First-principles data

Within DFT-r2SCAN, BaAl₄ (space group I4/mmm) is found to have a highest vibration at Γ, without the longitudinal shift of 333 cm⁻¹, a lowest optical vibration of 76 cm⁻¹ and a frequency of Ba in step with its own copies of 88 cm⁻¹.
ScInCl₆ (space group R3) was studied in r2SCAN+rVV10, where its highest vibration at Γ, without the longitudinal shift equals 324 cm⁻¹, its strongest Raman line between 120 and 400 cm⁻¹ equals 271 cm⁻¹, its scattering efficiency of the strongest Raman line between 120 and 400 cm⁻¹ equals 303.9 10⁻⁹ per cm and steradian, its scattering efficiency of all the Raman lines between 120 and 400 cm⁻¹, longitudinal ones aside equals 482.3 10⁻⁹ per cm and steradian and its share of the strongest Raman line between 120 and 400 cm⁻¹ in the spectrum's area equals 61 %.
SnF3 (space group R-3) was studied in r2SCAN+rVV10, where its highest vibration at Γ, without the longitudinal shift equals 559 cm⁻¹, its strongest Raman line between 120 and 400 cm⁻¹ equals 247 cm⁻¹, its scattering efficiency of the strongest Raman line between 120 and 400 cm⁻¹ equals 44.1 10⁻⁹ per cm and steradian, its scattering efficiency of all the Raman lines between 120 and 400 cm⁻¹, longitudinal ones aside equals 88.8 10⁻⁹ per cm and steradian and its share of the strongest Raman line between 120 and 400 cm⁻¹ in the spectrum's area equals 7 %.
AcBrF₂ (space group R3̄m) was studied in r2SCAN+rVV10, where its highest vibration at Γ, without the longitudinal shift equals 350 cm⁻¹, its strongest Raman line between 120 and 400 cm⁻¹ equals 157 cm⁻¹, its scattering efficiency of the strongest Raman line between 120 and 400 cm⁻¹ equals 65.8 10⁻⁹ per cm and steradian, its scattering efficiency of all the Raman lines between 120 and 400 cm⁻¹, longitudinal ones aside equals 98.3 10⁻⁹ per cm and steradian and its share of the strongest Raman line between 120 and 400 cm⁻¹ in the spectrum's area equals 42 %.
Within r2SCAN+rVV10, SnClF (space group Pnma) is found to have a highest vibration at Γ, without the longitudinal shift of 341 cm⁻¹.
ScInPb₆ (space group Fm3̄m) was studied in r2SCAN+rVV10, where its highest vibration at Γ, without the longitudinal shift equals 125 cm⁻¹, its lowest optical vibration equals 24 cm⁻¹ and its frequency of Sc in step with its own copies equals 117 cm⁻¹.
NaBaRhH4 (space group P4/nmm) was studied in DFT-r2SCAN, where its highest vibration at Γ, without the longitudinal shift equals 1808 cm⁻¹, its frequency of the strongest infrared line equals 1460 cm⁻¹, its share of the strongest infrared line in the strength of all equals 82 %, its strength of the strongest infrared line equals 3487 km/mol per formula unit and its strength per volume of all the infrared lines equals 39.09 km/mol per Å³.
Within DFT-PBEsol, alpha-PbSnF₄ (window: 120 400) is found to have a highest vibration at Γ, without the longitudinal shift of 425 cm⁻¹.
Within DFT-r2SCAN, RaGaSiH (space group P6₃mc) is found to have a highest vibration at Γ, without the longitudinal shift of 1336 cm⁻¹, a share of the strongest infrared line in the strength of all of 44 %, a strength of the strongest infrared line of 3752 km/mol per formula unit and a strength per volume of all the infrared lines of 96.46 km/mol per Å³.
KIO3 (space group R-3) was studied in DFT-r2SCAN, where its highest vibration at Γ, without the longitudinal shift equals 797 cm⁻¹, its strongest Raman line between 700 and 1400 cm⁻¹ equals 777 cm⁻¹, its scattering efficiency of the strongest Raman line between 700 and 1400 cm⁻¹ equals 484.3 10⁻⁹ per cm and steradian, its scattering efficiency of all the Raman lines between 700 and 1400 cm⁻¹, longitudinal ones aside equals 597.7 10⁻⁹ per cm and steradian and its share of the strongest Raman line between 700 and 1400 cm⁻¹ in the spectrum's area equals 37 %.
Within DFT-r2SCAN, CO2 (space group Pa-3) is found to have a highest vibration at Γ, without the longitudinal shift of 2392 cm⁻¹, a strongest Raman line between 120 and 400 cm⁻¹ of 136 cm⁻¹, a scattering efficiency of the strongest Raman line between 120 and 400 cm⁻¹ of 33.4 10⁻⁹ per cm and steradian, a scattering efficiency of all the Raman lines between 120 and 400 cm⁻¹, longitudinal ones aside of 33.4 10⁻⁹ per cm and steradian and a share of the strongest Raman line between 120 and 400 cm⁻¹ in the spectrum's area of 7 %. As measured, CO2 (alpha-CO2 (cubic), Pa-3) has a highest zone-centre phonon of 2344 cm⁻¹ (film, 65 K, infrared transmission spectroscopy).
ScOCl (space group Pmmn) was studied in r2SCAN+rVV10, where its highest vibration at Γ, without the longitudinal shift equals 594 cm⁻¹, its strongest Raman line between 120 and 400 cm⁻¹ equals 207 cm⁻¹, its scattering efficiency of the strongest Raman line between 120 and 400 cm⁻¹ equals 149.9 10⁻⁹ per cm and steradian, its scattering efficiency of all the Raman lines between 120 and 400 cm⁻¹, longitudinal ones aside equals 310.5 10⁻⁹ per cm and steradian and its share of the strongest Raman line between 120 and 400 cm⁻¹ in the spectrum's area equals 30 %.